PBEsol run on SnAg2SrS4 (#23) finished: average volume per atom = 23.1 Å^3/atom
HSE06 run on Th2NSbO, (100) surface slab, thickness ≈ 10 Å, Zr substituted for the outermost Th finished: computed band gap = 0.00 eV
r2SCAN run on WTaZr2C4 (#10), neutral Zr-site vacancy (site 1 of 2), 32-atom supercell, referenced to the pure elements finished: energy of formation = 5.40 eV
SCAN+rVV10 run on NiRhFeMo (#119), (100)-oriented surface, 9.1 Å thick film (remark: doubtful) finished: near-Fermi-level density of states (DOS, window half-width ≈ 0.2 eV) = 0.834 states/eV per atom, electron spin polarization in an energy window around EF = -17.53 %, max. atomic spin moment ms = 3.135 μ_B
PBEsol run on RuCr4, (100) surface slab, approx. thickness: 10 Å, orientation: {210} (parent cubic basis), substitution: W for outermost Cr finished: electron work function = 4.38 eV
HSE06 run on YBiO4 (P2/c), (001) surface, 10.9 Å film finished: conduction band minimum below the vacuum level = 5.68 eV
HSEsol run on FeSrBa2O6 (#87) finished: magnetization M = 0.40 μ_B/atom
r2SCAN run on Ti2SrBaO6 (#99) finished: average volume per atom = 12.4 Å^3/atom
BEEF-vdW run on Ga8PdMg2 (#123), neutral Ga-site vacancy (site 3 of 3), 33-atom host supercell finished: near-Fermi-level density of states (DOS, window half-width ≈ 0.4 eV) = 0.362 states/eV per atom
LDA run on SiSTe (#14), 2D sheet, layer count 2 finished: ionisation energy = 5.83 eV
r2SCAN run on Zn2HfGeO6 (R3) finished: effective mass of electrons = 0.34 m_0
HSE06 run on PtMo2Ti3 (#65), (010)-oriented surface, 19.9 Å thick film finished: electron work function = 4.26 eV
MS0 run on Mo6Nb2CN7 (#156), Bi at the Mo position (site 2 of 6), x_Bi = 16.7% finished: near-Fermi-level density of states (DOS, window half-width ≈ 0.4 eV) = 0.322 states/eV per atom
PBEsol run on Li2HfZr3N6 (Cm) (remark: doubtful: it relaxed to a cell whose proportions differ from the given one's by over 8%) finished: formation enthalpy = -1.61 eV per atom
HSE06 run on PtGaAlIn6O8 (#216) finished: crystallographic density Dx = 7.410 g/cc, avg. NN distance rNN = 2.032 Å, unit-cell parameter a = 9.979 Å, mean bond length at the Ga site for 4-fold coordination = 1.890 Å, mean bond length at the Al site for 4-fold coordination = 1.816 Å
PET-MAD-S 1.6+D3(BJ) (machine-learned potential) run on Al2In2CaSrTe5Se3 (#1) finished: vt (polycrystal) = 1.792 km s⁻¹, elastic-constant Debye temperature TD = 188.0 K
sX-LDA run on SrMgH4 (Cmc21), (010) surface, 6.6 Å film finished: ionisation energy = 5.84 eV
HSE06 run on Al3Rh2Ru (#123), In at the Al position (8-fold site), 1 of 12 replaced finished: substitution energy = 1.99 eV
PBEsol run on NaCl-type GaTe, Au at the Ga position, 1 of 16 replaced finished: near-Fermi-level density of states (DOS, window half-width ≈ 0.4 eV) = 0.366 states/eV per atom
HISS run on CsIO3 (#31), Ti at the I position, 1 of 6 replaced finished: computed widest band gap in the vicinity of the Fermi level = 3.930 eV, computed energy gap between occupied and unoccupied states = 3.930 eV, total magnetic moment per cell = 1 μ_B, max. atomic spin moment ms = 0.817 μ_B; vs experiment: undoped CsIO3 (R3m): band gap = 4.2 eV (powder)
PBEsol run on Ba6PN2 (C2/m), (010) surface, 6.2 Å film finished: surface energy γ = 0.36 J m⁻²
r2SCAN run on VAlF5 (Immm) finished: max. atomic spin moment ms = 2.406 μ_B
LDA run on 15R-SiC (#160), Au at the Si position (site 2 of 5), 1 of 20 replaced (remark: doubtful: the moment doesn't fit the electron count, so bands are partly filled on this k-mesh) finished: total magnetic moment per cell = 0.871 μ_B, max. atomic spin moment ms = 0.175 μ_B
PET-OMat-S+D3(BJ) (machine-learned potential) run on Al3Ga2In3As8 (#8), B at the Al position (site 1 of 3), 1 of 9 replaced finished: substitution energy = 1.65 eV